When Nb1 Rb3 Se1 Te3 (space group R3m, rhombohedral) is calculated with HSE06, the calculated band gap is 2.0 eV.
We ran LDA on C₁₆H₂₂Br₆F₂As₂Sn (space group P1̄, triclinic) and found that its formation energy is -0.3 eV per atom.
We ran PET-MAD-S 1.6 (machine-learned potential) on F6 Ta1 Tl1 (space group R3̄m, rhombohedral) (remark: without LO-TO splitting) and found that its highest zone-center phonon frequency is 682 cm⁻¹.
We ran r²SCAN+D3(BJ) on C3HClO3 (space group P21/c) and found that its density is 1.903 g/cm³, its mean distance to the nearest neighbour is 1.283 Å, its lattice constant a is 3.682 Å, its lattice constant b is 9.384 Å, its lattice constant c is 12.32 Å and its β of the conventional cell is 99.04 °.
We ran SevenNet-l3i5 (machine-learned potential) on Sc2BiS (space group R-3m) and found that its shear modulus (Hill average) is 27.71 GPa, its Young's modulus (Hill average) is 74.78 GPa, its elastic constant C11 is 119.3 GPa, its elastic constant C12 is 56.42 GPa, its elastic constant C13 is 66.75 GPa and its elastic constant C33 is 128.7 GPa.
We ran TM on cubic perovskite LaCuO₃ and found that its volume is 11 Å³ per atom. Experimentally, LaCuO3 (P4/mmm) has a volume of 11.59 Å³/atom (diffraction).
We ran SevenNet-0 (machine-learned potential) on Al5 Hf1 Mn2 (space group I4/mmm, tetragonal) and found that its formation energy is -0.3 eV per atom.
When C2 Pd1 U2 (space group I4/mmm, tetragonal) is calculated with MGGAC, the calculated band gap is 0.0 eV.